Computed values

Formula, Symmetry, Method, Result, lab value
H₂O, Cmcm, r2SCAN+rVV10, volume 6.9 Å^3/atom, H2O (R-3): volume 8.45 Å³/atom (diffraction)
Cs₂ZrF₆, P-3m1, HSE, theoretical minimum direct band gap 9.18 eV, -
Ca₂AuIn, P4/mmm, "r2SCAN, from the Fermi surface", average plasma frequency 5.57 eV, -
Li₄ZnO₃, C2, r²SCAN, magnetic moment per atom 0.00 μB/atom, -
La3MnAlS7, P63, r²SCAN, E_form -2.07 eV/atom, -
IrCd₅, P-62m, r²SCAN, volume 19.0 Å^3/atom, -
NaLiMnSe₂, P3m1, r²SCAN, largest atomic magnetic moment 4.24 μB; Js 0.00 T; energy change from FM to the most stable non-FM ordering -68 meV per magnetic atom, -
Zr2AsTe2, R-3m, r2SCAN+rVV10, density 6.50 g/cc; decomposition energy ΔEd (compound minus competing phases) -18 meV/atom; cohesive energy of the solid 5.20 eV/atom; density of states at the Fermi level 0.34 per eV per atom, -